AgNiF3 (Pm-3m); PBE+U; computed energy gap: 1.95 eV
HgO2Rb2 (I4/mmm, no. 139); r2SCAN+rVV10; atomic volume: 23.6 Å3/atom; vs measured: volume = 24.20 Å³/atom (diffraction)
Be2CaRu2 (I4/mmm, no. 139); DFT-r2SCAN; magnetization M: 0.37 μ_B/atom
YFe3N3 (P63/mmc); the learned potential PET-OMATPES, at its own relaxed structure and not DFT's; volume V after geometry optimisation with a machine-learned force field: 11.84 Å3/atom; MLFF-predicted E_form after MLFF relaxation: -0.413 eV/atom; energy relative to competing phases from a machine-learning potential at its own optimized geometries: 192 meV per atom
titanium(III) oxyfluoride (Pca21, no. 29); r2SCAN+U; calculated density: 4.38 g/cm3; E_hull (compound itself excluded from the hull): 33 meV per atom; vs measured: TiOF (rutile, P42/mnm): density = 4.22 g/cm³ (X-ray density, X-ray cell)
RaZn2Si2 (I4/mmm); DFT-PBE; ΔEf: -0.21 eV/atom
Li5Fe2H13 (R-3); DFT-PBE; magnetization M: 0.00 μ_B/atom
Cl6Fr2Hf (Fm-3m, no. 225); HSEsol; atomic volume: 33.0 Å3/atom
TlFeO2 (R-3c); r2SCAN+U; atomic volume: 16.1 Å3/atom
MgReO3 (R-3); r2SCAN with spin-orbit coupling, self-consistent; K (self-consistent r2SCAN+SOC): -22.62 MJ/m³; self-consistent r2SCAN magnetic anisotropy energy per magnetic atom: -7.324 meV
BiCl6Sb (P21, no. 4); r2SCAN+D4; ΔEf: -1.14 eV/atom
La2N2O2Zr (I4/mmm, no. 139); DFT-r2SCAN; atomic volume: 15.8 Å3/atom
H3O2P (P21, no. 4); optB86b-vdW; atomic volume: 9.8 Å3/atom
AsBaLi (P63/mmc, no. 194); r2SCAN+rVV10; calculated density: 4.50 g/cm3; E_hull (compound itself excluded from the hull): -50 meV per atom; cohesive energy: 3.49 eV/atom
Sr4O2TeSe (P4mm); r2SCAN+rVV10; ΔEf: -2.58 eV/atom
InLuTe2 (R-3m, no. 166); DFT-HSE06; computed energy gap: 0.28 eV
Be2H6Mg (C2/c, no. 15); DFT-r2SCAN; ΔEf: -0.13 eV/atom
scheelite-type BiF4Li; r2SCAN+U; atomic volume: 13.0 Å3/atom; vs measured: volume = 13.25 Å³/atom (diffraction)
B2H7Li (C2, no. 5); DFT-PBE; atomic volume: 9.6 Å3/atom
Hf2IrTc (Fm-3m, no. 225); DFT-r2SCAN; atomic volume: 17.1 Å3/atom
Ag2BaC4 (P4/mmm, no. 123); r2SCAN+rVV10; atomic volume: 25.4 Å3/atom
CsF5Li4 (P-42m, no. 111); DFT-PBE; magnetization M: 0.00 μ_B/atom
KMn2O4 (P-1, no. 2); r2SCAN+U; ΔEf: -1.97 eV/atom
La4N2Se3 (C2/c, no. 15); DFT-r2SCAN; calculated density: 5.92 g/cm3; E_hull (compound itself excluded from the hull): -70 meV per atom; cohesive energy: 5.79 eV/atom